| crystal | space group | system | functional | remark | result | measured |
|---|---|---|---|---|---|---|
| O10Ta3V | Pm | at a pressure of 4 GPa | PBEsol | - | hole eff. mass (directional harmonic avg.) 1.883 m_0 | - |
| HfO6Pb2Ti | Imm2 | - | PBEsol+U | - | hole eff. mass (directional harmonic avg.) 0.547 m_0 | - |
| zinc-blende AsGa | - | -2.4% (001) biaxial strain | PBE+D2 | - | hole eff. mass (directional harmonic avg.) 0.099 m_0; energy difference ΔE with respect to the unstrained lattice 10.75 meV per atom | unstrained AsGa (zinc blende, F-43m): hole mass 0.5 m_e |
| HfO6PbSr2 | I4/m | - | PW91 | doubtful | hole eff. mass (directional harmonic avg.) 2.885 m_0 | - |
| Cl2V | C2/m | (001) biaxial strain, ε_∥ = -3%, ε_⊥ = 0 | LDA | doubtful | hole eff. mass (directional harmonic avg.) 6.793 m_0 | - |
| Al2LaLuO6 | R32 | +2.4% (0001) biaxial strain | PBE | - | hole eff. mass (directional harmonic avg.) 0.922 m_0; energy difference ΔE with respect to the unstrained lattice 16.00 meV per atom; direction-averaged in-plane stress σ_ip (positive for tension) 9.933 GPa | - |
| BaSr2Hf3O9 | Cmmm | - | WC | doubtful | hole eff. mass (directional harmonic avg.) 1.204 m_0 | - |
| Al3BIn2N6 | Cm | - | PBEsol | - | hole eff. mass (directional harmonic avg.) 0.620 m_0 | - |
| Hf2GeSiO8 | I-4m2 | +1.5% shear strain between [110] and [001] | PBEsol | - | hole eff. mass (directional harmonic avg.) 2.796 m_0; energy difference ΔE with respect to the unstrained lattice 0.767 meV per atom; shearing stress (τ) 1.435 GPa | - |
| SrAl6HfO12 | C2 | -0.75% biaxial strain in the (001) plane | PBE | - | hole eff. mass (directional harmonic avg.) 3.040 m_0; energy difference ΔE with respect to the unstrained lattice 0.660 meV per atom; direction-averaged in-plane stress σ_ip (positive for tension) -0.793 GPa | - |
| LiPSe2 | Cc | (100) biaxial strain, ε_∥ = +2.4%, ε_⊥ = 0 | PBEsol | - | hole eff. mass (directional harmonic avg.) 0.447 m_0; energy difference ΔE with respect to the unstrained lattice 5.245 meV per atom; direction-averaged in-plane stress σ_ip (positive for tension) 1.575 GPa | - |
| Al2BiO6Sc | R3 | +1% (0001) biaxial strain | PBE | - | hole eff. mass (directional harmonic avg.) 1.780 m_0; energy difference ΔE with respect to the unstrained lattice 2.510 meV per atom; direction-averaged in-plane stress σ_ip (positive for tension) 4.045 GPa | - |
| Al2As2GaP | Cm | +3.6% [100] uniaxial strain | r2SCAN+D3(BJ) | - | hole eff. mass (directional harmonic avg.) 0.254 m_0; energy difference ΔE with respect to the unstrained lattice 12.26 meV per atom; uniaxial stress σ (positive in tension) 4.998 GPa | - |
| ordered In0.25Al0.75N | P3m1 | -1% (0001) biaxial strain | PBEsol | - | hole eff. mass (directional harmonic avg.) 0.768 m_0; energy difference ΔE with respect to the unstrained lattice 2.866 meV per atom; direction-averaged in-plane stress σ_ip (positive for tension) -3.852 GPa | - |
| BeS4Zn3 | P3m1 | +2% (11-20) biaxial strain | PBEsol | - | hole eff. mass (directional harmonic avg.) 0.488 m_0; energy difference ΔE with respect to the unstrained lattice 6.419 meV per atom; direction-averaged in-plane stress σ_ip (positive for tension) 3.013 GPa | - |
| 2H-Se2W | - | - | LDA | - | hole eff. mass (directional harmonic avg.) 0.911 m_0 | Se2W (monolayer, P63/mmc): hole mass 0.45 m_e (monolayer, temperature dependence of Shubnikov-de Haas oscillation amplitude) |